AgRb2As [Cmcm, #63]; r2SCAN+rVV10; computed Kane energy of the transition across the least direct gap 0.21 eV; computed height of the onset of absorption above the band gap 0.38 eV
WFeSi [F-43m], temperature: 300; Boltzmann equation in r2SCAN; mean lattice thermal conductivity in r2SCAN at 300 K 37.7 W/(m K)
LuPO4 [Cmcm, #63]; r²SCAN; volume 11.6 Å³/atom [lab value: LuPO4 (I41/amd): volume = 11.40 Å³/atom (diffraction)]
PaK2SbO6 [Fm-3m, #225]; r2SCAN+rVV10; density 6.10 g/cm³; energy above competing phases -40 meV/atom; cohesive energy 5.48 eV/atom
Fe2Ba2LiN3 [C2/c, #15]; r²SCAN; hole mass in the heaviest direction 9.28 mₑ; holes' distance to the next band at their edge 1.03 eV; electrons' least distance to the next band, among the states near their edge 0.04 eV; holes' least distance to the next band, among the states near their edge 0.83 eV; distance from the electrons' edge to the other spin's 0.00 eV; distance from the holes' edge to the other spin's 0.00 eV
Mn2Li7O6F3 [R-3, #148]; r2SCAN+U (remark: the magnetic order is undecided); magnetic moment 0.33 μB/atom
ThGaBi [Cmcm]; r2SCAN+rVV10; density 10.37 g/cm³; energy above competing phases 172 meV/atom; cohesive energy 4.52 eV/atom; states at Fermi level 0.50 per eV per atom
GeOSe [Cmc21, #36]; r2SCAN+rVV10; lowest optical vibration at Γ 76 cm⁻¹; highest vibration at Γ, with the longitudinal shift 907 cm⁻¹
Ba5Hf3Sb2O15 [C2/m]; r²SCAN; density 7.60 g/cm³; energy above competing phases 35 meV/atom; cohesive energy 6.15 eV/atom
Ag3O4 [P21/c, #14]; r²SCAN; computed band gap 0.00 eV
Ba2RhGe [Amm2]; r²SCAN; formation energy -0.54 eV/atom
MgHgP2S6 [R3]; r2SCAN+rVV10 (remark: or more); hole mass in the heaviest direction 50 mₑ
Sr(N3)Cl [P21/m]; r2SCAN+rVV10 (remark: without LO-TO splitting); highest zone-center phonon 2162 cm-1
PbAgLi2 [Fm-3m, #225]; GGA-PBE; formation energy -0.26 eV/atom
AuSrSb [P-6m2, #187]; GGA-PBE; magnetic moment 0.00 μB/atom
CuCaTeI [P-3m1, #164]; HSE06+D3; magnetic moment 0.00 μB/atom